First-principles data

With DFT (LDA), we obtain for InGaSeTe (R3m) (+1.5% equibiaxial strain in (0001)) a volume per atom of 28.6 A^3/atom.

Calculations on rock salt TiC (Fm-3m) with PET-OMat-S (machine-learned potential) yield a volume per atom of 10.2 A^3/atom. Experiment gives it a volume of 10.13 Å³/atom (diffraction).